Crystal & Symmetry & System & Method & Remark & Result & experimental value \\
\hline
Fe₂Hf₄B & Fd3̄m, #227 & - & DFT-PBE & - & net moment 0.24 μB per atom & - \\
TaNb₂ZrSi₈ & C222, #21 & +3.6% biaxial strain in the (001) plane & DFT-PBE & - & density of states within about 0.4 eV of the Fermi level 0.346 states/eV per atom; energy relative to the unstrained cell 47.21 meV/atom; mean in-plane stress, positive in tension 12.90 GPa & - \\
HfSi₅N₈ & Pm, #6 & - & GLLB-SC & - & hole mass (harmonic mean over directions) 1.349 m_e & - \\
GeZnSi₂O₆ & R3, #146 & - & DFT-PBEsol & - & volume 12.3 Å³ per atom & - \\
InScCdO₄ & R3m, #160 & - & DFT-PBEsol & - & calculated band gap 1.14 eV & - \\
CsICl₂ & R3̄m, #166 & - & DFT-PBEsol & - & energy of formation -1.27 eV per atom & formation enthalpy -511 kJ/mol (powder, reaction calorimetry with aqueous silver nitrate) \\
rock-salt InN & - & on the lattice of ScN & LDA (VWN) & - & calculated smallest direct gap 2.101 eV & unstrained InN (wurtzite, P63mc): band gap 0.7 eV (298 K, approximate) \\
SiGe & Cm, #8 & -2% biaxial strain in the (010) plane & DFT-PBEsol & doubtful & energy relative to the unstrained cell 10.11 meV/atom & - \\
Al₂InScN₄ & Ama2, #40 & - & DFT-PBE & - & mean electron mass 0.26 electron masses & - \\
Ge4SSeTe2 & C2/m & - & MACE-MPA-0 (machine-learned potential) & - & bulk modulus 56 GPa & - \\
Mo₂S₃Se & P3m1, #156 & +1.2% shear strain between [11-20] and [0001] & PBE+D3(BJ) & - & calculated band gap 0.67 eV & Mo2S3Se (alloy, P63/mmc): optical gap 1.79 eV (1 layer, photoluminescence) \\
GaAl5PSb4As & Pm & +0.75% biaxial strain in the (100) plane & PET-OMat-S (machine-learned potential) & - & volume 27.5 Å³ per atom & - \\
WMoN2 & P3m1 & +2.4% biaxial strain in the (0001) plane & DFT (r2SCAN) & - & density of states within about 0.4 eV of the Fermi level 0.708 states/eV per atom & - \\
IrCo2Ni & P-6m2 & - & DFT (r2SCAN) & - & density of states within about 0.2 eV of the Fermi level 0.781 states/eV per atom; mean Fermi velocity 3.693 10⁵ m/s; spin polarisation near the Fermi level -55.62 %; largest spin moment on one atom 1.978 μB & - \\
TiTa₂ZrSi₄ & Pmm2, #25 & -1.5% uniaxial strain along [010] & DFT-PBE & - & lattice constant a 3.683 Å; lattice constant b 7.516 Å; lattice constant c 4.661 Å; density 7.896 g/cm³; mean distance to the nearest neighbour 2.623 Å; shortest distance from Zr to its first shell of neighbours 2.663 Å & - \\
spinel Co₂SiO₄ & - & spins ferromagnetic & DFT-PBEsol & - & net moment 0.86 μB per atom & - \\
GaAlCdS₄ & I4̄, #82 & -3% biaxial strain in the (110) plane & DFT-PBE & - & hole mass (harmonic mean over directions) 0.486 m_e & - \\
TiN & - & - & DFT (LDA) & - & elastic constant C44 175.5 GPa; Poisson's ratio (Hill average) 0.226; longitudinal speed of sound in a polycrystal 10.32 km/s; transverse speed of sound in a polycrystal 6.138 km/s; elastic Debye temperature 967.0 K & C44 170 GPa (cubic), Poisson's ratio 0.25, longitudinal speed of sound 9.4 km/s (Brillouin scattering), transverse speed of sound 5.72 km/s (Brillouin scattering), Debye temperature 650 K \\
Mo₄SSe₇ & Pm, #6 & +1% uniaxial strain along [100] & r2SCAN+D3(BJ) & - & mean electron mass 0.75 electron masses & - \\
AgTa3O8 & Pmmn & - & DFT (r2SCAN) & doubtful & hole mass (harmonic mean over directions) 3.500 m_e & - \\
PbBa₂GeF₁₂ & C2/m, #12 & -1.5% uniaxial strain along [010] & PW91 & - & calculated band gap 2.57 eV & - \\
O3-NaCoO2 & R-3m & - & B3LYP & doubtful: the step to a band edge, which was taken from another method's bands, may not hold here & calculated band gap 4.08 eV & - \\
Ir₂RuSi₆ & P3̄m1, #164 & - & DFT (r2SCAN) & - & density 7.958 g/cm³; mean distance to the nearest neighbour 2.441 Å; lattice constant a 3.985 Å; lattice constant c 9.925 Å; mean distance from the Ir site to its 8 nearest neighbours 2.458 Å & - \\
wurtzite AlN & P63mc & on the lattice of GaN & PET-OMat-S+D3(BJ) (machine-learned potential) & - & lowest optical phonon at the zone centre (negative if imaginary) 236.6 cm⁻¹ & - \\